Simulation summary

| Compound | Symmetry | System | Functional | Remark | Result | observed |
|---|---|---|---|---|---|---|
| indium gallium telluride InGaTe₂ | - | nanosheet | PBEsol+D3 | doubtful | electron affinity χ 3.79 eV | - |
| Pd₄SiGe₃ | P2₁/m | - | r2SCAN | - | density of states within about 0.4 eV of the Fermi energy 0.267 states/eV per atom | - |
| SC16 GaAs | Pa-3 | at 2 GPa | PBEsol | - | lattice constant a 6.866 angstrom; crystal density 5.937 g/cm3; mean nearest-neighbour distance 2.417 angstrom; d_min(As–first shell) 2.417 angstrom; maximum distance from As to its first-shell neighbors 2.473 angstrom; volume strain εV -2.728 % | GaAs (zincblende, F-43m) at ambient pressure: density 5.31 g/cm³ (300 K) |
| intermetallic Li₂HgPb | P6₃/mmc | using the Li₂MgPb cell parameters | PBEsol | doubtful: differences from other cells or methods may come from unequal k-meshes, smearings or other settings | frequency of the lowest Γ-point optical mode (negative values denote imaginary frequencies) -50.39 cm^-1 | - |
| manganese cobalt zinc oxide MnCo₂Zn₇O₁₀ | P3m1 | - | PBE+U | - | ΔEf -1.69 eV per atom | - |
| intermetallic Mo₅RuAl₂ | P-4m2 | biaxially strained by +1.6% in the (110) plane | SCAN | - | computed energy band gap 0.00 eV | - |
| cubic AlLaO₃ | - | +2% strain applied along the [110] axis | PBEsol | - | volume per atom 10.8 Å³ per atom | unstrained AlLaO3 (Pm-3m): volume 11.11 Å³/atom (diffraction) |
| intermetallic ThIrPb | P-62m | - | PET-OMat-S (machine-learned potential) | - | ΔEf -0.61 eV per atom | - |